DFT results

Within PBE, VNbO4 [Cmmm, No. 65] is found to have an electronic DOS in a window of about ±0.2 eV centered on the Fermi energy of 0.548 states/eV per atom, a spin polarisation near the Fermi level of 82.65 % and a maximum local spin moment of 1.473 μ_B.
Si3Ge3N8 [P-6] was studied in r2SCAN, where its volume per atom equals 11.3 Å³/atom.
Within PBE+D3(BJ), PtSSe [C2] is found to have an electronic DOS in a window of about ±0.4 eV centered on the Fermi energy of 0.187 states/eV per atom and a relative energy E_rel (reference: P3m1 ordering) of 0.476 meV/atom.
Within PBE, Sn7Si5 [P3m1, No. 156] (at 1.5 GPa) is found to have a volume per atom of 28.8 Å³/atom.
InBNAs [P3m1, No. 156] (at 1 GPa) was studied in LDA, where its calculated bandgap equals 0.00 eV.
Ba2YNbO6 [Fm-3m] (+1% biaxial strain in the (111) plane) was studied in LDA (remark: doubtful: the result may have an error that comes from the set-up or the analysis), where its average electron effective mass equals 0.65 m_e.
Cr2WVN4 [P3m1] was studied in PBEsol, where its volume per atom equals 8.6 Å³/atom.
NaLaHf2O6 [P4/mmm, No. 123] was studied in PBE (remark: doubtful), where its average electron effective mass equals 1.29 m_e.
Within PBEsol, NbOTe [Cmmm, No. 65] (on the lattice of NbOSe) is found to have a mean nearest-neighbor separation of 2.210 angstrom and an average distance from the Te site to its 3 nearest neighbors of 2.562 angstrom.
TiSiO4 [F-43m] (at 4 GPa) was studied in PBEsol, where its volume per atom equals 20.0 Å³/atom.
In3Ga3AlSb7 [R3m, No. 160] (-1% uniaxial strain along [0001]) was studied in LAK, where its ΔE vs. the undeformed cell equals 0.921 meV/atom and its uniaxial stress σ (positive in tension) equals -0.850 GPa.
FeCo3 [Cmmm, No. 65] was studied in MACE-MPA-0 (machine-learned potential), where its volume per atom equals 11.2 Å³/atom.
Y4AsPSe3 [P-6m2, No. 187] was studied in r2SCAN, where its a-axis lattice constant equals 8.567 angstrom, its unit-cell edge length c equals 3.901 angstrom, its crystal density equals 4.678 g/cm3 and its mean nearest-neighbor separation equals 2.820 angstrom.
NaLaRu2O6 [P4/mmm] was studied in PBEsol, where its electronic DOS in a window of about ±0.2 eV centered on the Fermi energy equals 0.679 states/eV per atom and its spin polarisation near the Fermi level equals 7.51 %.
alpha-WB [I41/amd] (-1.6% biaxial strain in the (001) plane) was studied in SCAN, where its electronic DOS in a window of about ±0.2 eV centered on the Fermi energy equals 0.280 states/eV per atom.
Within r2SCAN+D3(BJ), ordered Ta0.5Nb0.5WS4 [P1, No. 1] (-3% biaxial strain in the (100) plane) (remark: doubtful: the average over energy may be far from the value at the Fermi level itself, and can even change the other way) is found to have an electronic DOS in a window of about ±0.4 eV centered on the Fermi energy of 0.401 states/eV per atom.
Li2CdSnGa2 [R3m, No. 160] was studied in PBE, where its formation enthalpy equals -0.17 eV atom⁻¹.
Within PBE, CrMoN2 [P-3m1, No. 164] (P-3m1 order with 62% unlike pairs) (remark: doubtful: the cells may differ in a second way, such as a distortion that only some of them made, so their differences needn't come from the stated change) is found to have an electronic DOS in a window of about ±0.4 eV centered on the Fermi energy of 0.602 states/eV per atom.
SnSi3CGe3 [Amm2] (-2% uniaxial strain along [010]) was studied in PBE, where its electronic DOS in a window of about ±0.2 eV centered on the Fermi energy equals 0.253 states/eV per atom, its ΔE vs. the undeformed cell equals 2.037 meV/atom and its uniaxial stress σ (positive in tension) equals -1.789 GPa.
Within LDA, MoSiC2 [P63mc, No. 186] (+2% biaxial strain in the (0001) plane, other dimensions held) (remark: doubtful: the average over energy may be far from the value at the Fermi level itself, and can even change the other way) is found to have an electronic DOS in a window of about ±0.2 eV centered on the Fermi energy of 0.352 states/eV per atom.
Within MACE-MPA-0 (machine-learned potential), NaZn4Bi2 [R-3m, No. 166] is found to have a formation enthalpy of 0.05 eV atom⁻¹.
rock-salt cadmium telluride [Fm-3m, No. 225] was studied in r2SCAN, where its bulk elastic modulus equals 54 GPa. When CdTe (Fm-3m) is measured, the bulk modulus is 68.7 GPa (6-coordinate, high-pressure phase).
Within PBE+D3, rhombohedral antimony (at 6 GPa) (remark: doubtful) is found to have an electronic DOS in a window of about ±0.2 eV centered on the Fermi energy of 0.165 states/eV per atom.
anti-Ruddlesden-Popper Sr4P2O [I4/mmm, No. 139] (+1.5% biaxial strain in the (001) plane) was studied in revPBE+D3(BJ), where its calculated minimum vertical band gap equals 1.371 eV.
Within PBE+D3, zinc-blende gallium antimonide [F-43m, No. 216] (+1.6% uniaxial strain along [001]) is found to have a volume per atom of 29.6 Å³/atom.
Within PBE+D3(BJ), TiAsCl [P3m1, No. 156] (-1% biaxial strain in the (0001) plane) is found to have a lowest ω_opt(Γ) (< 0 if imaginary) of 141.7 1/cm.
AlBN2 [Pmc21] (+1% uniaxial strain along [100]) was studied in PBEsol, where its calculated bandgap equals 4.06 eV.
Within MACE-MPA-0 (machine-learned potential), PdNi3Ge2Si2 [Pm, No. 6] (+1% uniaxial strain along [001]) is found to have a volume per atom of 13.6 Å³/atom.
GeSi11 [P-4m2] (+3.6% biaxial strain in the (001) plane, other dimensions held) was studied in HSEsol, where its calculated bandgap equals 0.81 eV.
Within PBE, Ca4Mn4P3 [Cmcm, No. 63] is found to have an a-axis lattice constant of 4.036 angstrom, a lattice parameter b of 10.80 angstrom and a unit-cell edge length c of 19.25 angstrom.
MoNiSi [F-43m] (on the lattice of MoIrSi) was studied in PBEsol (remark: without LO-TO splitting), where its top zone-centre optical mode equals 224 1/cm.
Pt2Mo-type VNi2 was studied in r2SCAN, where its volume per atom equals 11.1 Å³/atom. In the lab, it shows a volume of 11.57 Å³/atom (diffraction).